formula  symmetry  case  observed  theory  calculated energy gap [eV]
ordered Ba$_{0.5}$Ca$_{0.5}$  P6$_3$/mmc  -  -  HSE06 hybrid DFT  0.00
CaPtGa$_2$Sn  Fmm2  -  -  WC  0.00
NbAu$_4$  I4/m  -  -  SCAN  0.00
beta-BeO  -  -  BeO (P63mc): band gap 10.6 eV  GW (G0W0 from r2SCAN)  10.21
Cd3Zn2S3Se2  R3m  -  -  HSE06 hybrid DFT  2.16
Ta$_5$Au  Cmmm  -  -  LDA (VWN)  0.00
Sn3S5Se  P31m  -1.5% biaxial strain in the (0001) plane  -  r2SCAN+D3(BJ)  1.62
Mg$_2$CdZn$_3$O$_6$  P3m1  -  -  HSE06 hybrid DFT  3.05
1T-TaTe$_2$  P$\bar{3}$m1  -  TaTe2 (C2/m): band gap 0 eV (metallic, no gap)  HSE06+D3(BJ)  0.00
Cs$_2$TiSe$_3$  Cmcm  +1% biaxial strain in the (010) plane  -  r2SCAN meta-GGA  1.31
Au$_2$ZnGeTe$_4$  I$\bar{4}$  -  -  PBEsol+U  0.00
SrCu$_2$Te$_2$  I4/mmm  -2.4% uniaxial strain along [100]  -  rev-vdW-DF2  0.00
BaMgAlSn$_2$  I$\bar{4}$m2  +0.75% shear strain between [001] and [100]  -  HSE06 hybrid DFT  0.00
Zr$_2$SnS$_6$  C2/m  -  -  HSE06 hybrid DFT  1.52
Zn$_2$Cd$_3$SSe$_4$  Imm2  -0.75% biaxial strain in the (001) plane  -  AK13  2.30
Sr$_5$MgS$_6$  C2/m  -  -  r2SCAN meta-GGA  3.00
CaAg$_5$Ga  I$\bar{4}$m2  -  -  LAK  0.00
rutile SnO$_2$  P4$_2$/mnm  +1.2% uniaxial strain along [001]  unstrained SnO2 (P42/mnm): band gap 3.6 eV (300 K, optical)  GW (G0W0 from r2SCAN)  2.86
PtAl3  P-3m1  -  -  revTPSS  0.00
LuPtSi  Pnma  on the lattice of HfPtSi  -  DFT-LDA  0.00
chalcopyrite CuGaTe2  I-42d  +3% uniaxial strain along [110]  CuGaTe2 (I-42d): band gap 1.24 eV (300 K, p-type)  DFT (PBEsol)  0.28
Na$_4$H$_2$O$_2$BrCl  Pm  -  -  vdW-DF-C09  3.65
Pb4SSe2Te  R3m  +1.5% biaxial strain in the (11-20) plane  -  HSE06 hybrid DFT  0.92
BaCa$_2$I$_6$  R$\bar{3}$m  -  -  HISS  4.21